{"compound": "niobium monohydride", "space_group": "I4/mmm", "system": "biaxially strained by -0.75% in the (001) plane", "method": "rSCAN", "D(E) averaged from about 0.2 eV below to about 0.2 eV above EF [states/eV per atom]": 0.453, "⟨vF⟩ [10⁵ m/s]": 5.241}
{"compound": "manganese(II) selenide", "space_group": "R-3m", "method": "hybrid DFT (HSE06)", "magnetization M [μ_B/atom]": 0.00}
{"compound": "Cs2PtI6", "space_group": "Fm-3m", "system": "+2.4% biaxial strain in the (111) plane", "method": "SevenNet-0 (machine-learned potential)", "average volume per atom [Å3/atom]": 45.9, "experiment": "unstrained Cs2PtI6 (Fm-3m): volume = 38.59 Å³/atom (diffraction)"}
{"compound": "NbBa2LaO6", "space_group": "Amm2", "system": "same cell size and shape as LaPb2NbO6", "method": "DFT (PBE)", "average nearest-neighbor distance [angstrom]": 2.158, "average distance from the Ba site to its 3 nearest neighbors [angstrom]": 2.697}
{"compound": "cobalt(II) chloride", "system": "sheet, uniaxial strain εxx = +4%, x ∥ shortest lattice vector", "method": "WC", "valence band maximum below the vacuum level [eV]": 6.26}
{"compound": "CdMgGe2O4", "space_group": "Pm", "method": "DFT (r2SCAN)", "average distance from the Ge site to its 4 nearest neighbors [angstrom]": 2.042}
{"compound": "Cd2SnO4", "space_group": "Fd-3m", "method": "DFT (PBE)", "ρ [g/cm^3]": 6.665, "average nearest-neighbor distance [angstrom]": 2.103, "a-axis length [angstrom]": 9.330, "minimum Sn–neighbor distance d_min [angstrom]": 2.008, "experiment": "a = 9.206 Å (cubic spinel)"}
{"compound": "Ni3CoTiSi10", "space_group": "R3m", "method": "AM05", "D(E) averaged from about 0.4 eV below to about 0.4 eV above EF [states/eV per atom]": 0.301}